With optB88-vdW, we obtain for PdHgPb4 (space group I422) an electronic DOS in a window of about ±0.2 eV centered on the Fermi energy of 0.412 states/eV per atom.

Calculations on NiSi2 (space group Fm-3m) (+1.5% uniaxial deformation along [001]) with LDA yield an electronic DOS in a window of about ±0.2 eV centered on the Fermi energy of 0.291 states/eV per atom, a mean Fermi velocity ⟨vF⟩ of 6.580 10⁵ m/s, an elastic strain energy of 0.651 meV atom⁻¹ and a uniaxial stress (tension positive) of 1.349 GPa.

Calculations on HfMoN (space group P3m1) with LDA yield an electronic DOS in a window of about ±0.2 eV centered on the Fermi energy of 0.296 states/eV per atom and a mean Fermi velocity ⟨vF⟩ of 5.990 10⁵ m/s.

Calculations on NbMo (space group Cmm2) ((001) plane strained biaxially by -1.5%) with r2SCAN yield an electronic DOS in a window of about ±0.2 eV centered on the Fermi energy of 0.634 states/eV per atom, an elastic strain energy of 7.823 meV atom⁻¹ and an average in-plane stress (tensile positive) of -4.847 GPa.

Calculations on Nb4As2O (space group P-6m2) (on the lattice of Nb4P2O) with WC yield an electronic DOS in a window of about ±0.2 eV centered on the Fermi energy of 0.408 states/eV per atom.

With LDA, we obtain for Pt2SSeTe2 (space group P3m1) an electronic DOS in a window of about ±0.2 eV centered on the Fermi energy of 0.308 states/eV per atom.

With PBEsol, we obtain for MoNbTe4 (space group P-6m2) an electronic DOS in a window of about ±0.2 eV centered on the Fermi energy of 0.569 states/eV per atom.

Calculations on CuSnO2 (space group P4mm) with LDA yield an electronic DOS in a window of about ±0.2 eV centered on the Fermi energy of 0.483 states/eV per atom and a mean Fermi velocity ⟨vF⟩ of 3.014 10⁵ m/s.

When NiFe (alloy, Fm-3m) is measured, the ordered moment is 2.6 μB (for Fe, neutron diffuse scattering). Calculations on L10 NiFe (space group P4/mmm) with PBEsol yield an electronic DOS in a window of about ±0.2 eV centered on the Fermi energy of 0.636 states/eV per atom, a mean Fermi velocity ⟨vF⟩ of 4.565 10⁵ m/s, a spin polarization near the Fermi level of -31.71 % and a max. atomic spin moment ms of 2.533 Bohr magnetons.

With PBE, we obtain for CoNi2Cu3 (space group Pmmm) (uniaxial [010] strain of -3%, laterally clamped) an electronic DOS in a window of about ±0.2 eV centered on the Fermi energy of 0.789 states/eV per atom, a spin polarization near the Fermi level of -55.56 %, a max. atomic spin moment ms of 1.708 Bohr magnetons and a uniaxial stress (tension positive) of -7.146 GPa.

In experiments on CoFe (Pm-3m), the ordered moment is 2.9 μB (for Fe, ordered alloy, neutron diffraction and magnetometer). With PBE, we obtain for CoFe (space group Cmmm) an electronic DOS in a window of about ±0.2 eV centered on the Fermi energy of 0.834 states/eV per atom, a mean Fermi velocity ⟨vF⟩ of 3.791 10⁵ m/s, a spin polarization near the Fermi level of -63.33 % and a max. atomic spin moment ms of 2.581 Bohr magnetons.

Calculations on LuMnNi4In2 (space group R-3m) ((0001) plane strained biaxially by +0.8%) with PBE yield an electronic DOS in a window of about ±0.2 eV centered on the Fermi energy of 0.601 states/eV per atom, a spin polarization near the Fermi level of -22.48 %, a max. atomic spin moment ms of 3.636 Bohr magnetons, an elastic strain energy of 1.341 meV atom⁻¹ and an average in-plane stress (tensile positive) of 1.751 GPa.

In the lab, Pt2Al3 (P-3m1) shows a melting point of 1800 K (thermal analysis). With r2SCAN, we obtain for Pt2Al3 (space group P-3m1) an electronic DOS in a window of about ±0.2 eV centered on the Fermi energy of 0.164 states/eV per atom and a melting temperature of 1812 K.

With PBE, we obtain for FePt2Ni (space group P4/mmm) (under 4.5 GPa pressure) an electronic DOS in a window of about ±0.2 eV centered on the Fermi energy of 0.843 states/eV per atom, a mean Fermi velocity ⟨vF⟩ of 3.459 10⁵ m/s, a spin polarization near the Fermi level of -55.13 %, a max. atomic spin moment ms of 3.148 Bohr magnetons, a Drude ħω_p (rms average over x, y and z) of 5.983 eV and a basal-plane Drude plasma energy ħω_p of 6.112 eV.

With PW91, we obtain for Pb3C2Ge (space group P3m1) an electronic DOS in a window of about ±0.2 eV centered on the Fermi energy of 0.218 states/eV per atom.

Calculations on rutile VO2 (space group P42/mnm) with PBEsol yield an electronic DOS in a window of about ±0.2 eV centered on the Fermi energy of 0.505 states/eV per atom, a spin polarization near the Fermi level of 83.03 % and a max. atomic spin moment ms of 0.801 Bohr magnetons.

With r2SCAN, we obtain for Cr2Se3 (space group R-3) (same cell size and shape as Cr2S3) an electronic DOS in a window of about ±0.2 eV centered on the Fermi energy of 0.041 states/eV per atom and a max. atomic spin moment ms of 2.394 Bohr magnetons.

With LDA, we obtain for Au (space group Fm-3m) (under 5 GPa pressure) an electronic DOS in a window of about ±0.2 eV centered on the Fermi energy of 0.275 states/eV per atom and a mean Fermi velocity ⟨vF⟩ of 13.58 10⁵ m/s.

Calculations on Nb (space group Im-3m) with LDA yield an electronic DOS in a window of about ±0.2 eV centered on the Fermi energy of 1.545 states/eV per atom and a mean Fermi velocity ⟨vF⟩ of 5.526 10⁵ m/s.

With PBEsol, we obtain for Cr3TlB4 (space group Pmmm) an electronic DOS in a window of about ±0.2 eV centered on the Fermi energy of 0.638 states/eV per atom, a spin polarization near the Fermi level of 0.33 % and a max. atomic spin moment ms of 0.323 Bohr magnetons.

With TPSS, we obtain for Mg2Co3Ni3C2 (space group P4mm) an electronic DOS in a window of about ±0.2 eV centered on the Fermi energy of 0.654 states/eV per atom.

With r2SCAN+rVV10, we obtain for GeSn3C4 (space group Pmm2) an electronic DOS in a window of about ±0.2 eV centered on the Fermi energy of 0.259 states/eV per atom.

Calculations on FeSi (space group Fm-3m) with LDA (remark: not the ground state) yield an electronic DOS in a window of about ±0.2 eV centered on the Fermi energy of 1.526 states/eV per atom, a mean Fermi velocity ⟨vF⟩ of 2.289 10⁵ m/s, a spin polarization near the Fermi level of -56.88 % and a max. atomic spin moment ms of 1.092 Bohr magnetons.

With r2SCAN, we obtain for Fe5Pt2Ni3 (space group P4/mmm) ((001) plane strained biaxially by +1%) an electronic DOS in a window of about ±0.2 eV centered on the Fermi energy of 0.677 states/eV per atom, a spin polarization near the Fermi level of -56.62 % and a max. atomic spin moment ms of 3.106 Bohr magnetons.